Within HSE06, ordered Sn₀.₆₂₅Si₀.₃₇₅ in Amm2, no. 38 is found to have a formation energy of 0.15 eV per atom.
Within r2SCAN, In4GaP5 in I-4 is found to have a formation energy of -0.40 eV per atom.
Ti6Ga2BC in Fm-3m was studied in MS2 (remark: doubtful: it includes the strain energy of another functional's geometry), where its formation energy equals -0.55 eV per atom.
Within HSE06, LuSi2TaO8 in I-4m2 (remark: doubtful: it includes the strain energy of another functional's geometry) is found to have a formation energy of -3.08 eV per atom.
ordered RbNaSe₀.₅Te₀.₅ in P4mm, no. 99 was studied in LDA, where its formation energy equals -1.17 eV per atom.
ordered Ge₀.₅SiSn₀.₅C in P3m1, no. 156 was studied in r2SCAN-L, where its formation energy equals 0.46 eV per atom.
TlSiTe₃ in P3̄1m, no. 162 was studied in vdW-DF-cx, where its formation energy equals -0.08 eV per atom.
MnNi2Al in Fm-3m was studied in vdW-DF-C09, where its formation energy equals -0.38 eV per atom. Measurements on MnNi2Al (alloy, Pm-3m) find a formation enthalpy of -128 kJ/mol (high-temperature direct reaction calorimetry).
Co₃PtSi₈ in Pm3̄m, no. 221 was studied in PET-OMat-S (machine-learned potential), where its formation energy equals -0.45 eV per atom.
Within r2SCAN, Ag₂SnSe₂Te in Cmc2₁, no. 36 is found to have a formation energy of -0.24 eV per atom.
Within HSE06, LaRuZn in P6̄m2, no. 187 (remark: doubtful: it includes the strain energy of another functional's geometry) is found to have a formation energy of -0.18 eV per atom.
Within r2SCAN, ZnInAl in P4/nmm, no. 129 is found to have a formation energy of 0.05 eV per atom.
sulvanite-type Cu₃VTe₄ in P4̄3m, no. 215 was studied in vdW-DF, where its formation energy equals -0.15 eV per atom.
Within RPA@PBEsol, AlCoRhNi in Pmmm, no. 47 (remark: doubtful: it includes the strain energy of another functional's geometry) is found to have a formation energy of -0.35 eV per atom.
Within PBEsol, Ag₃PO₄ in I4̄2m, no. 121 is found to have a formation energy of -1.03 eV per atom. In the lab, Ag3PO4 (cubic, P-43n) shows a formation enthalpy of -990 kJ/mol (298 K).
CsPbBiI₆ in P312, no. 149 was studied in r2SCAN, where its formation energy equals -1.04 eV per atom.
Within r2SCAN, ordered IrCo₂Al₀.₅Ga₂.₅ in I4/mmm, no. 139 is found to have a formation energy of -0.34 eV per atom.
Within HSE06, HfVSe₂Te₂ in P6̄m2, no. 187 (remark: doubtful: it includes the strain energy of another functional's geometry) is found to have a formation energy of -0.73 eV per atom.
Within HSE06, CsKTe in P4₂/mmc, no. 131 is found to have a formation energy of -1.11 eV per atom.
Ta₄GaZnC₂ in P6̄m2, no. 187 was studied in PBEsol, where its formation energy equals -0.51 eV per atom.
Within r2SCAN, ScAgCr₂O₈ in I4̄m2, no. 119 is found to have a formation energy of -2.00 eV per atom.
Within PET-OMat-S (machine-learned potential), InGaSe₃ in Cc, no. 9 is found to have a formation energy of -0.56 eV per atom.
Within MS-PBEl, Cu₃Ir₄Pb₂ in P3̄m1, no. 164 is found to have a formation energy of 0.47 eV per atom.
Within HSE06, Ti3CuB4 in Pmmm (remark: doubtful: it includes the strain energy of another functional's geometry) is found to have a formation energy of -0.87 eV per atom.